Computed values

1. SbAsNb2O8 (#1): DFT (PBEsol) electron band mass 1.40 mₑ
2. Pb6S3SeTe2 (#12): DFT (r2SCAN) (remark: doubtful) electron band mass 0.16 mₑ
3. ZnTlInO4 (#160): DFT (r2SCAN) electron band mass 0.12 mₑ
4. CaMgAsI (#25): TASK electron band mass 0.34 mₑ
5. Y2HfGeO7 (#8), at 10 GPa: DFT (r2SCAN) electron band mass 0.61 mₑ
6. InGa5N6 (#156), (0001)-plane biaxial strain: -1.5%: DFT (r2SCAN) electron band mass 0.17 mₑ
7. Al2PCl2Br (P2/m): PBE+D3(BJ) electron band mass 0.56 mₑ
8. GeC3O8 (C2): DFT (r2SCAN) electron band mass 0.87 mₑ
9. GeSiO4 (P21): DFT (PBEsol) electron band mass 0.54 mₑ
10. ZnIn2S4 (#82): DFT (PBEsol) electron band mass 0.18 mₑ
11. cubic perovskite SrTiO3, uniaxial strain ∥ [111]: +3%, transverse dimensions constant: rSCAN electron band mass 0.63 mₑ [measured: SrTiO3 (Pm-3m): electron mass 1.8 mₑ (roughly, a density-of-states mass, at light doping, below 9 K, from the electronic specific heat, on Nb-doped single crystals)]
12. Pb2HfTiO6 (#99): DFT (PBEsol) (remark: doubtful) electron band mass 0.96 mₑ
13. ferroelectric LiTaO3, (0001)-plane biaxial strain: -1.2%: GLLB-SC (remark: doubtful) electron band mass 1.29 mₑ
14. MgAl2HfO6 (#155): DFT-LDA electron band mass 0.50 mₑ
15. MgZn2S3 (#9), +1.8% shear deformation between [001] and [010]: DFT-LDA electron band mass 0.20 mₑ
16. In2ClBr, sheet, +3% biaxial strain in its plane: WC electron band mass 0.35 mₑ
17. NaMgHBr2 (#47): DFT (r2SCAN) electron band mass 0.38 mₑ
18. tetragonal ZrOS (#129), (110) plane strained biaxially by -3.6%, remaining dimensions unchanged: DFT (r2SCAN) electron band mass 0.39 mₑ
19. MgBe2H6 (#21): DFT (PBEsol) (remark: doubtful) electron band mass 0.63 mₑ
20. YLaSiGeO7 (#1), (010)-plane biaxial strain: +2.4%: DFT (PBEsol) electron band mass 0.50 mₑ
21. Ge3Si3N8 (Imm2), +2.25% biaxial strain in the (100) plane, other dimensions held: DFT (r2SCAN) electron band mass 0.38 mₑ
22. trigonal Li2ZrF6: DFT-LDA (remark: doubtful) electron band mass 4.34 mₑ
23. ordered AlAs0.5P0.5 (#156), cell parameters taken from Ga2AsP: DFT (PBEsol) electron band mass 0.32 mₑ
24. Ta2O5 (Cm), +0.75% shear strain between [001] and [010]: DFT-LDA electron band mass 2.45 mₑ
25. GaAlAsSb (I212121): DFT (r2SCAN) electron band mass 0.14 mₑ
26. PbSc4Te7 (#164): DFT-LDA electron band mass 0.79 mₑ
27. NaBiZr2O6 (#123), cell parameters taken from NaBiTi2O6: DFT (PBEsol) electron band mass 0.39 mₑ
28. CdMgSSe (#156), uniaxial strain ∥ [1-100]: +1.5%, transverse dimensions constant: DFT (PBE) electron band mass 0.15 mₑ
29. GaP (#166): DFT-LDA electron band mass 0.25 mₑ [measured: GaP (F-43m): electron mass 0.25 m_e (n-type, cyclotron mass, B along [100], pulsed-field cyclotron resonance)]
30. PbF2 (#19), cell parameters taken from SnF2: DFT (r2SCAN) electron band mass 0.70 mₑ
31. ordered AlSe0.5S0.5, 2D sheet, strained -2% along both in-plane axes: DFT (r2SCAN) (remark: doubtful) electron band mass 0.51 mₑ
32. SrPbO2 (#123): DFT (r2SCAN) electron band mass 0.13 mₑ